Benchmark for LaCo2As2 (I4/mmm)

Lattice constant a. Calculations give 4.028 Å with PBEsol and 4.062 Å with PBE. Experiment gives 4.044 Å (298 K, diffraction) and 4.054 Å (295 K, powder X-ray diffraction).